{"compound": "tetragonal Zr2GeSiO8", "space_group": "I-4", "method": "PBE", "mean atomic volume [Å³/atom]": 10.4}
{"compound": "monoclinic Pt2Ni2SiGe3", "space_group": "Pm", "system": "(010) in-plane biaxial strain of +1.5%", "method": "PBEsol", "mean atomic volume [Å³/atom]": 14.6}
{"compound": "WPt6Al6", "space_group": "Cm", "system": "-3% biaxial strain in the (001) plane", "method": "PBEsol", "mean atomic volume [Å³/atom]": 15.5}
{"compound": "tetragonal SrCuGaP2", "space_group": "I-4m2", "method": "PBEsol", "mean atomic volume [Å³/atom]": 18.6}
{"compound": "tetragonal SnGeO2", "space_group": "P4/nmm", "method": "rev-vdW-DF2", "mean atomic volume [Å³/atom]": 16.1}
{"compound": "MgZn2O3", "space_group": "Cmc21", "system": "+3% biaxial strain in the (001) plane", "method": "PBEsol", "mean atomic volume [Å³/atom]": 12.1}
{"compound": "tetragonal VRh2Sn", "space_group": "I4/mmm", "system": "(001) in-plane biaxial strain of +0.5%", "method": "PBEsol", "mean atomic volume [Å³/atom]": 14.9, "measured": "unstrained VRh2Sn (I4/mmm): volume = 15.04 Å³/atom (diffraction)"}
{"compound": "hexagonal Ti6FeTeS", "space_group": "P-6", "method": "PBEsol", "mean atomic volume [Å³/atom]": 15.3}
{"compound": "HfZrTi2O8", "space_group": "Imm2", "method": "PBE", "mean atomic volume [Å³/atom]": 11.8}
{"compound": "orthorhombic calcium magnesium silicide", "space_group": "Pnma", "system": "uniaxial strain ∥ [001]: +0.8%", "method": "PBE", "mean atomic volume [Å³/atom]": 23.0, "measured": "unstrained CaMgSi (Pnma): volume = 22.93 Å³/atom (296 K, diffraction)"}
{"compound": "monoclinic Ga3AlN4", "space_group": "C2/m", "method": "PET-OMat-S (machine-learned potential)", "mean atomic volume [Å³/atom]": 9.4}
{"compound": "zincblende cadmium telluride", "system": "uniaxial strain ∥ [111]: -4.5%", "method": "LDA", "mean atomic volume [Å³/atom]": 32.9, "measured": "unstrained CdTe (F-43m): volume = 34.01 Å³/atom (diffraction)"}